Computed values

Within HSE06 hybrid DFT, zirconium nitride iodide (space group P4/nmm) is found to have a calculated band gap of 2.7 eV.

TlSnSbSe₃ (space group P6₃) was studied in r2SCAN meta-GGA, where its E_form equals -0.4 eV/atom.

gadolinium copper zinc phosphide (GdCuZnP₂) (space group P3m1) was studied in r2SCAN meta-GGA, where its ρ equals 6.45 g/cm^3, its decomposition energy ΔE_d (compound minus competing phases) equals -39 meV atom⁻¹, its crystal binding energy relative to isolated atoms equals 4.13 eV/atom and its electronic density of states at the Fermi level N(E_F) equals 0.02 per eV per atom.

ytterbium diiodide (space group Cmce) was studied in DFT (PBE), where its magnetic moment equals 0.0 μB per atom.

cesium sodium indium hydride (Cs₂NaInH₆) (space group R3̄m) was studied in G0W0 with the Bethe-Salpeter equation (from r²SCAN) (remark: estimated for the indirect exciton, with the direct one at 3.45 eV), where its calculated G0W0+BSE optical gap equals 3.27 eV.

Within DD-r²SCANH with spin-orbit coupling, Hg2GeSe4 (space group I-4) is found to have a difference between the lowest direct and fundamental band gaps (E_dir − E_g) in DD-r2SCANH of 0.00 eV.

the Sr-Pt compound SrPt (space group Pm3̄m) was studied in r2SCAN meta-GGA, where its E_form equals -0.8 eV/atom.

Within HSE06 hybrid DFT, barium calcium fluoride (BaCa₂F₆) (space group I4/mmm) is found to have a calculated band gap of 8.3 eV.

lithium hydrogen difluoride (space group I4̄2d) was studied in DFT (PBE), where its calculated E_g (direct) equals 7.65 eV.

Within r2SCAN meta-GGA, P₂TeO₄F₆ (space group Fdd2) is found to have an electronic contribution to the dielectric constant from r2SCAN of 2.16.

potassium barium tungsten oxide (K₂Ba₂W₃O₁₂) (space group P1) was studied in r2SCAN meta-GGA, where its ρ equals 4.64 g/cm^3 and its crystal binding energy relative to isolated atoms equals 5.99 eV/atom.

Within r²SCAN+U, cobalt chromium vanadium oxide (Co₂CrVO₈) (space group Cm) (element: Li) is found to have an average Li insertion potential of 4.10 V and a gravimetric capacity when filled with Li of 75 mAh/g.

Within r2SCAN meta-GGA, the Hf-Ni-Pb-Bi compound Hf₂Ni₂PbBi (space group I4̄2d) is found to have an E_form of -0.3 eV/atom.

Within r2SCAN meta-GGA, the Ni-Cu-Be-Al compound Ni₄CuBeAl₂ (space group R3̄m) (without spin polarization) is found to have a ρ of 6.94 g/cm^3, a crystal binding energy relative to isolated atoms of 4.62 eV/atom and an electronic density of states at the Fermi level N(E_F) of 0.55 per eV per atom.

Within r²SCAN+rVV10, chromium titanium vanadium oxide (CrTiV₂O₆) (space group R3) is found to have a calculated band gap of 0.5 eV.

Within DD-r²SCANH, Li₂B₂O₃F₂ (space group Ccc2) is found to have a difference between the lowest direct and fundamental band gaps (E_dir − E_g) in DD-r2SCANH of 0.30 eV.

vanadium rhenium boride (VRe₃B₂) (space group Fmm2) was studied in r2SCAN meta-GGA, where its bulk elastic modulus equals 369 GPa.

chromium zinc carbide (Cr₃Zn₂C) (space group P3̄m1) was studied in r2SCAN meta-GGA, where its atomic volume equals 13 Å3/atom.

rubidium gallium tin telluride (RbGaSnTe₄) (space group I222) was studied in r²SCAN+rVV10, where its E_form equals -0.6 eV/atom.

Within r2SCAN meta-GGA, cerium iron cobalt boride (CeFeCoB₆) (space group Imm2) is found to have a modulus of elasticity in shear of 177 GPa and a Young's modulus of 422 GPa.

cobalt technetium oxide (CoTcO₃) (space group R3̄) was studied in r²SCAN+U, where its magnetic moment equals 0.0 μB per atom.

disodium ditungstate (space group Cmc2₁) was studied in r2SCAN meta-GGA, where its E_form equals -2.3 eV/atom. When Na2W2O7 (Cmce) is measured, the formation enthalpy is -2401 kJ/mol.

Within r2SCAN meta-GGA, vanadia (space group Fdd2) is found to have a ρ of 2.28 g/cm^3 and a crystal binding energy relative to isolated atoms of 5.79 eV/atom. In experiments on V2O5 (Pmmn), the density is 3.32 g/cm³ (293 K) and the cohesive energy is 5.6292 eV per atom (0 K).

lanthanum nickel hydride (LaNi₂H₇) (space group P6/mmm) was studied in r2SCAN meta-GGA, where its calculated band gap equals 0.0 eV.

calcium copper germanide (CaCu₂Ge) (space group P6₃/mmc) was studied in r2SCAN meta-GGA, where its ρ equals 5.41 g/cm^3, its crystal binding energy relative to isolated atoms equals 3.74 eV/atom and its electronic density of states at the Fermi level N(E_F) equals 0.306 per eV per atom.

rubidium strontium bismuth fluoride (RbSrBiF₆) (space group P6̄) was studied in r2SCAN meta-GGA, where its ρ equals 5.96 g/cm^3 and its crystal binding energy relative to isolated atoms equals 4.38 eV/atom.

Within r²SCAN+D4, C₅H₉N₃S₂ (space group P1) is found to have a magnetic moment of 0.0 μB per atom.

samarium(II) telluride (space group Fm3̄m) was studied in DFT (PBE), where its ρ equals 7.46 g/cm^3 and its electronic density of states at the Fermi level N(E_F) equals 0.59 per eV per atom. In the lab, it shows a density of 6.4391 g/cm³ (NaCl type, powder, 300 K, X-ray diffraction).

Within r²SCAN+U, lutetium cobalt iridium oxide (Lu₂CoIrO₆) (space group P2₁/c) is found to have a modulus of elasticity in shear of 56 GPa and a Young's modulus of 151 GPa.

Within r2SCAN meta-GGA, petedunnite (CaZnSi₂O₆) is found to have a magnetic moment of 0.0 μB per atom.

Within r²SCAN+rVV10, thallium monotelluride (space group P6̄2m) is found to have an E_form of -0.2 eV/atom. As measured, TlTe (I4/mcm) has a formation enthalpy of -45 kJ/mol (at 298 K, by electromotive force measurements).

ordered Mg₀.₅Hg₁.₅Zr (space group P4/mmm) was studied in r2SCAN meta-GGA, where its atomic volume equals 21 Å3/atom.